Computed values

Crystal  Symmetry  Theory  Result  measured
Ag2WO4  #34  HSE06, corrected for spin-orbit coupling  calculated lowest direct bandgap 3.32 eV  optical gap = 3.22 eV (at an unstated temperature, on a commercial sample)
rhombohedral BiI3  #148  optB86b-vdW  atomic volume 43 Å^3/atom  volume = 42.23 Å³/atom (diffraction)